Simulation summary

When L10 PtFe (P4/mmm, No. 123) is calculated with DFT (LDA) (remark: not the ground state), the average DOS within approximately ±0.4 eV of the Fermi level is 1.189 states/eV per atom and the largest atomic spin magnetic moment is 2.663 μB. Experimentally, PtFe (P4/mmm) has an ordered moment of 2.8 μB (for Fe, by neutron diffraction, on a bulk sample).

When InTlF6 (P3) is calculated with DFT-PBEsol (remark: doubtful), the harmonic average of the effective mass of holes over crystal directions is 2.388 mₑ.

When monoclinic Rb₄Te₃Se (Pm, No. 6) ((001)-plane biaxial strain: -3%) is calculated with DFT-PBEsol, the effective mass of electrons is 0.77 mₑ.

When orthorhombic Sr₄Sn₃Si (Pmm2, No. 25) (+3% uniaxial strain parallel to [001]) is calculated with TM, the average DOS within approximately ±0.2 eV of the Fermi level is 0.476 states/eV per atom.

We ran revTPSS on orthorhombic Pb₂MgZnSe₄ (Pmmm, No. 47) (lattice fixed to that of Pb₂CdZnSe₄) and found that its calculated VBM–CBM gap is 0.00 eV.

When monoclinic CdN₃ (P2₁/c, No. 14) is calculated with PET-OMat-S+D3(BJ) (machine-learned potential), the wavenumber of the lowest-lying optical phonon at the Brillouin zone centre (negative if imaginary) is 33.96 1/cm.

We ran DFT-PBEsol on rhombohedral Y₄Ag₂ZnGa (R3̄m, No. 166) ([11̄00]–[112̄0] shear strain: +3.38%) and found that its calculated VBM–CBM gap is 0.00 eV.

We ran DFT (r2SCAN) on trigonal In₂Al₇ (P3̄1m, No. 162) and found that its mass density is 4.245 g/cm³, its average nearest-neighbor distance is 2.843 angstrom, its a-axis lattice constant is 5.107 angstrom, its lattice constant c is 7.247 angstrom and its mean Al-site bond distance (CN = 12) is 2.941 angstrom.

When tetragonal MnCu₄Hg₅ (P4/mmm, No. 123) ((001)-plane biaxial strain: -2.4%) is calculated with MACE-MPA-0 (machine-learned potential), the strain energy per atom is 0.282 meV per atom and the average in-plane stress (σ_xx + σ_yy)/2 (tensile > 0) is -0.128 GPa.

We ran r2SCAN+D3(BJ) on demicheleite-(Cl) (BiSCl) (Pnma) and found that its mass density is 5.944 g/cm³, its average nearest-neighbor distance is 2.712 angstrom, its a-axis lattice constant is 7.807 angstrom, its b-axis length is 3.989 angstrom, its lattice constant c is 9.922 angstrom and its mean Cl-site bond distance (CN = 2) is 2.908 angstrom. Measurements on BiSCl (Pnma) find a density of 6.04 g/cm³ (298 K, X-ray) and a = 7.751, b = 3.995, c = 9.992 Å (diffraction, on the paper's own axes).

We ran DFT (r2SCAN) on rhombohedral Cd₃Zn₂Se₃Te₂ (R3m, No. 160) (at a pressure of 1 GPa) and found that its ΔV/V is -1.460 %.

We ran hybrid DFT (HSE06) on monoclinic Zn₂Pb₄I₁₁Br (Pm, No. 6) and found that its calculated VBM–CBM gap is 2.65 eV.